A slab cut parallel to the (101̄0) plane of AlN (thickness of about 8 Å, with substitution of the outermost Al by B) was studied in DFT (PBE), where its electron affinity equals 3.13 eV.

Within rev-vdW-DF2, a sheet of GeC (P63/mmc) (2 layers) is found to have an electron affinity of 4.00 eV.

An ultrathin sheet of W₂MoTe₂SSe₃ was studied in DFT (PBE) (remark: doubtful), where its electron affinity equals 3.58 eV.

The (100) surface of In3As2Sb (I-4m2) (8.8 Å film) was studied in hybrid DFT (HSE06), where its electron affinity equals 3.80 eV.

Experiment gives GeSe (Pnma) an electron affinity of 4.27 eV (ionisation energy less the band gap). Within DFT (LDA), a sheet of α-GeSe (Pnma) (1 layer) is found to have an electron affinity of 3.64 eV.

The (11-20) surface of Al3P2As (P3m1) (3.9 Å film) was studied in DFT (r2SCAN), where its electron affinity equals 3.69 eV.

Within PBEsol+D3, the β-SiC(110) surface (7.7-Å-thick slab passivated with hydrogen) is found to have an electron affinity of 3.19 eV.

the CdHgSe₂(112̄0) surface (P3m1) (4.4 Å thick film) was studied in DFT (PBE), where its electron affinity equals 3.99 eV.

Experiment gives BN (cubic, F-43m) an electron affinity of -0.3 eV. the w-BN(112̄0) surface (P6₃mc) (8.9 Å thick film) was studied in hybrid DFT (HSE06), where its electron affinity equals 2.25 eV.

the MgZn₃S₃Se(010) surface (Cm) (3.9 Å thick film) was studied in TPSS, where its electron affinity equals 2.94 eV.

Within HSE03, the Mg₄CdS₅(100) surface (I4̄m2) (4.0 Å thick film) is found to have an electron affinity of 3.06 eV.

Within PBE0@PBE, an ultrathin sheet of Mg₂H₂O₃ (P3̄m1) (thickness 1 layer) is found to have an electron affinity of 0.59 eV.

the ilmenite-type NiTiO₃(0001) surface (9.0 Å thick film) was studied in DFT (PBE) (remark: not the ground state), where its electron affinity equals 6.46 eV.

Within DFT (PBEsol), the (11-20) surface of PbCdTe2 (R-3m) (4.4 Å film) is found to have an electron affinity of 3.93 eV.

the In₂Si₂O₇(110) surface (C2/m) (10.4 Å thick film) was studied in HSE06@PBE, where its electron affinity equals 4.53 eV.

The (010) surface of Mg3Zn2O5 (Immm) (4.3 Å film) was studied in DFT (r2SCAN), where its electron affinity equals 2.38 eV.

Within DFT (PBE), the (110) surface of Zn3SO2 (Cmc21) (5.2 Å film) is found to have an electron affinity of 4.28 eV.

Within DFT (PBEsol), the InAlN₂(110) surface (I4̄2d) (5.0 Å thick film) is found to have an electron affinity of 4.39 eV.

the Ga₃Al₂As₅(112̄0) surface (R3m) (8.1 Å thick film) was studied in DFT (PBE), where its electron affinity equals 4.03 eV.

Within DFT (PBEsol), the SnGe(112̄0) surface (P3m1) (4.3-Å-thick slab passivated with hydrogen) is found to have an electron affinity of 3.46 eV.

Within rev-vdW-DF2, an ultrathin sheet of MnBi₂Te₄ (R3̄m) (2 ML) is found to have an electron affinity of 4.33 eV.

Experiment gives Ta2O5 (phase not stated) an electron affinity of 3.3 eV. Within vdW-DF-cx, the (010) surface of Ta2O5 (Cmmm) (13.0 Å film) is found to have an electron affinity of 4.65 eV.

S on the Te site (S_Te) (site 3 of 3) in a sheet of Sb₄Se₃Te₃ (1 of 6 replaced) was studied in DFT (r2SCAN) (remark: doubtful), where its electron affinity equals 4.64 eV.

An ultrathin sheet of Janus PtSSe (P3m1) (2 ML) was studied in vdW-DF-C09 (remark: doubtful), where its electron affinity equals 4.33 eV.

the hexagonal-diamond Ge(101̄0) surface (10.4-Å-thick slab passivated with hydrogen) was studied in DFT (LDA), where its electron affinity equals 3.80 eV.

the NaLiSb₂Se₄(010) surface (Cm) (8.6 Å thick film) was studied in DFT (PBEsol), where its electron affinity equals 4.55 eV.

Experimentally, AlAs (zincblende, F-43m) has an electron affinity of 3.5 eV (298 K). Within vdW-DF, the AlAs(110) surface (4.0 Å thick film) is found to have an electron affinity of 3.48 eV.

An ultrathin sheet of Hf₃S₅Te was studied in DFT (PBE), where its electron affinity equals 4.92 eV.

the SiGe(010) surface (Cm) (5.9-Å-thick slab passivated with hydrogen) was studied in DFT (PBE), where its electron affinity equals 3.29 eV.

the InI(001) surface (Cmcm) (11.7 Å thick film) was studied in HSE06@PBE, where its electron affinity equals 3.34 eV.

When the (110) surface of InSb (F-43m) is measured, the electron affinity is 4.59 eV (single crystal, (110) face, photoelectric threshold minus gap). Within HSE06+D3(BJ), the InSb(110) surface (6.9 Å thick film) is found to have an electron affinity of 4.26 eV.

Within PBE0@PBE, the GeSiN₂O(100) surface (P2₁) (14.5 Å thick film) is found to have an electron affinity of 3.02 eV.